Calculated properties

* BaSrHgSn in P4/mmm, 1 + 1 superlattice: PET-MAD-S 1.6 (machine-learned potential) bulk elastic modulus 36 GPa
* Fe4Co2SiGe in P-4m2, 1 + 1 superlattice: DFT-PBEsol formation enthalpy -0.3 eV per atom
* Li₂TiCrSe₄ in P2/m: DFT-r2SCAN formation enthalpy -1.2 eV per atom
* Hf₂O in P3̄m1: RPA@r2SCAN formation enthalpy -1.8 eV per atom
* anti-Ruddlesden–Popper Ca4As2O in I4/mmm: HSE12s atomic volume 23 Å³/atom
* RbKH2S2O6 in P-1, 2 + 2 superlattice: DFT-HSE06 average nearest-neighbor distance around Rb (CN = 8) 3.037 Å
* VCoSiGe in P21/m, 2 + 2 superlattice: HISS DOS within ~0.4 eV of EF 0.295 states/eV per atom
* CoF2 in P42/mnm: DFT-r2SCAN largest local spin magnetic moment μ_spin 2.775 Bohr magnetons [observed: ordered moment 2.57 μB (rutile, powder, for Co, neutron diffraction)]
* Y₆Ga₂CN in P4/mmm, 1 + 1 superlattice: DFT-r2SCAN calculated Eg 0.0 eV
* CsTlNiSe2 in Imm2: r2SCAN+rVV10 (remark: doubtful) orientationally averaged effective hole mass (harmonic average) 1.293 mₑ
* MgLaGa₄ in F4̄3m: rev-vdW-DF2 DOS within ~0.4 eV of EF 0.703 states/eV per atom
* HfZrIr₃Ni₃ in Pmm2, 1 + 1 superlattice: MACE-MPA-0 (machine-learned potential) formation enthalpy -0.6 eV per atom
* Ir₂CoNi in I4̄m2: WC DOS within ~0.4 eV of EF 1.334 states/eV per atom
* SnAt₂, nanosheet: rVV10 formation enthalpy -0.5 eV per atom
* Ni₂Zn₂Ge in P3̄m1: DFT-HSE06 atomic volume 14 Å³/atom
* MgPb₂SnSe₂S₂ in Cm, 1 + 1 superlattice: MACE-MPA-0 (machine-learned potential) shear modulus (VRH average) 21.45 GPa, Hill-averaged Young's modulus 55.66 GPa, Γ-point frequency of the computational cell's topmost phonon branch 204.7 cm^-1, Poisson's ratio (Voigt–Reuss–Hill average) 0.297, polycrystalline P-wave velocity 3.447 km s⁻¹, polycrystalline shear wave velocity 1.851 km s⁻¹
* IrPtSi₂ in Pmc2₁, 1 + 1 superlattice: DFT-r2SCAN average nearest-neighbor distance around Ir (CN = 10) 2.636 Å
* Mo₃W₃Ge₂ in R32, 1 + 1 superlattice: DFT-r2SCAN calculated Eg 0.0 eV
* Sc₆Ru₄FeCo in P4/mmm, 2 + 2 superlattice: MACE-MPA-0 (machine-learned potential) atomic volume 16 Å³/atom
* Hf2IrPdSi2 in Pmc21, 1 + 1 superlattice: DFT (LDA) calculated Eg 0.0 eV
* TiTaRe₂Mo₂ in Pm, 2 + 2 superlattice: DFT-r2SCAN average nearest-neighbor distance around Re (CN = 6) 2.600 Å, average nearest-neighbor distance around Mo (CN = 6) 2.598 Å
* Zr₂CN in Pmmn, 2 + 2 superlattice: DFT-r2SCAN elastic-constant Debye temperature TD 728.9 K
* AgGaS₂ in P4̄m2: DFT-PBEsol shear modulus (VRH average) 22.80 GPa, Hill-averaged Young's modulus 61.89 GPa, elastic stiffness coefficient c11 109.9 GPa, elastic stiffness coefficient c12 37.90 GPa, elastic stiffness coefficient c13 63.72 GPa, elastic stiffness coefficient c33 105.4 GPa [observed: AgGaS2 (I-42d): shear modulus 19 GPa, Young's modulus 52 GPa]
* Al₂TeSSe in Cc: PET-OMAD-S (machine-learned potential) atomic volume 28 Å³/atom